DFT results

MgO4V2 in Imma by GGA-PBE → lattice parameter a 5.875 Å, lattice constant b 6.000 Å, c lattice constant 8.523 Å, density 4.204 g/cm³, ⟨dNN⟩ 1.941 Å, minimum first-shell distance around V 1.882 Å; vs observed: MgO4V2 (magnesiocoulsonite, Fd-3m): density 4.31 g/cm³
ReS2Se2W in P-6m2, under biaxial strain of -0.8% in the (11-20) plane by PBE+D3(BJ) → lattice parameter a 3.133 Å, c lattice constant 12.53 Å, density 9.184 g/cm³, ⟨dNN⟩ 2.466 Å, minimum first-shell distance around W 2.403 Å, maximum distance from W to its first-shell neighbors 2.409 Å
paraelectric lithium tantalate by DFT-LDA (remark: doubtful: it includes the strain energy of another functional's geometry) → formation energy from the elements -3.0 eV/atom; vs observed: LiTaO3 (hexagonal, R3c): formation enthalpy -1419.2 kJ/mol (298 K)
chalcopyrite CuInSe2 in I-42d, +2.25% uniaxial strain along [110] by GGA-PBE → ΔE vs. the undeformed cell 2.256 meV atom⁻¹, uniaxial stress (tension positive) 1.303 GPa
molybdenum diselenide, ultrathin sheet, in-plane uniaxial ε = +2%, ⊥ shortest lattice translation by Stillinger-Weber (force field) → frequency of the lowest Γ-point optical mode (negative values denote imaginary frequencies) 166.2 cm^-1
S5SbTa in I4mm by SevenNet-0 (machine-learned potential) (remark: doubtful: it relaxed to a cell whose proportions differ from the given one's by over 8%) → formation energy from the elements -0.3 eV/atom
KNbO2S in P4mm, under biaxial strain of +1.5% in the (001) plane by rSCAN → calculated electronic band gap 2.1 eV
CsCl-type iron monosilicide by GGA-PBEsol (remark: doubtful) → N(E) within ~0.2 eV of EF 0.219 states/eV per atom
SSeW in P-3m1, ordered, space group P-3m1, 10% unlike pairs by rev-vdW-DF2 → calculated electronic band gap 0.8 eV; vs observed: SSeW (P3m1): optical gap 1.89 eV (film, 1 layer, 4 K, reflectance contrast and photoluminescence)
In4Al2P5Sb in Cm by GFN1-xTB (tight binding) → frequency of the lowest Γ-point optical mode (negative values denote imaginary frequencies) -37.03 cm^-1
BiS3Sb in R3m, -1.5% uniaxial deformation along [1-100] by vdW-DF-cx → volume per atom 25 A^3/atom
AgCu4NiSn2 in Pm, under biaxial strain of +0.8% in the (010) plane by r²SCAN → volume per atom 15 A^3/atom
B2 ruthenium aluminide, P = 4 GPa by r²SCAN → volume per atom 13 A^3/atom; vs observed: RuAl (Pm-3m) at ambient pressure: volume 13.39 Å³/atom (diffraction)
tungsten disulfide in P6_3/mmc, under biaxial strain of -1.2% in the (0001) plane by PBE+D3(BJ) → ΔE vs. the undeformed cell 5.048 meV atom⁻¹, mean biaxial stress (tension positive) -3.811 GPa
α-scandium by PET-MAD-S 1.6 (machine-learned potential) → frequency of the lowest Γ-point optical mode (negative values denote imaginary frequencies) 145.4 cm^-1
C3Co4Fe3Y2 in P6/mmm by GGA-PBE → lattice parameter a 4.997 Å, c lattice constant 12.58 Å
AsGa7Sb6 in R3m by GGA-PBE → formation energy from the elements -0.2 eV/atom
SnCdSe2, sheet by HSE06@PBE (remark: doubtful) → E_vac − E_CBM 3.8 eV
CdHgSeTe in R3m, at 1 GPa by Stillinger-Weber (force field) (remark: without LO-TO splitting) → maximum zone-center phonon frequency (no LO-TO splitting) 245 cm^-1
BiSbTe3 in R3m, under biaxial strain of -2.25% in the (0001) plane by PBE+D3(BJ) → out-of-plane strain normal to (0001) 2.461 %
MoS4Ta in P-6m2, under biaxial strain of +0.75% in the (0001) plane by DFT-LDA → volume per atom 18 A^3/atom
Na6CdBr8 in Fm-3m, on the lattice of Na6CdCl8 by r2SCAN+D3(BJ) → calculated direct band gap 3.898 eV
GdFe4B4 in P42/n by PBE+U → magnetic moment 0.7 μB per atom
O2SeSrV in P4/mmm, at the lattice parameters of SrNbO2Se by revPBE (remark: doubtful) → spin polarization near the Fermi level 99.96 %, highest spin moment of any atom 1.332 μ_B